* YInN₂ (P3m1, no. 156), at the lattice parameters of ScInN₂: GGA-PBE calculated smallest direct gap 1.212 eV
* BaAl4 (I4/mmm), +0.75% uniaxial strain along [001]: r2SCAN meta-GGA lattice constant a 4.550 Å, lattice constant c 11.42 Å, density 3.446 g/cm³, mean distance to the nearest neighbour 2.875 Å, shortest distance from Ba to its first shell of neighbours 3.494 Å, longest distance from Ba to its first shell of neighbours 3.650 Å [measured: unstrained BaAl4 (I4/mmm): density 3.54 g/cm³ (X-ray density); unstrained BaAl4 (body-centred tetragonal, I4/mmm): a = 4.54, c = 11.16 Å]
* SrCu₂O₂ (I4₁/amd, no. 141): GGA-PBE lowest optical phonon at the zone centre (negative if imaginary) 55.71 cm⁻¹, mean electronic relative permittivity 5.887, long-wavelength refractive index (mean over directions) 2.426
* Y₂InGaO₆ (P6̄m2, no. 187): GGA-PBEsol hole mass (harmonic mean over directions) 1.150 m_e, shear modulus (Hill average) 64.42 GPa, Young's modulus (Hill average) 170.8 GPa, elastic constant C11 242.7 GPa, elastic constant C12 126.0 GPa
* Fe6PtNi (P4/mmm): GGA-PBEsol volume 12 Å³ per atom
* Zr2CB (P4/mmm): GGA-PBEsol (remark: without LO-TO splitting) highest zone-center phonon frequency 559 cm⁻¹
* cubic perovskite barium zirconium oxide, under 1.5 GPa: rigid-ion Morse (force field) volume 15 Å³ per atom [measured: BaZrO3 (Pm-3m) at ambient pressure: volume 14.73 Å³/atom (diffraction)]
* ordered WS₀.₅Se₁.₅ (P3m1, no. 156), -3.6% equibiaxial strain in (0001), other strain components zero: GFN1-xTB (tight binding) calculated band gap 1.0 eV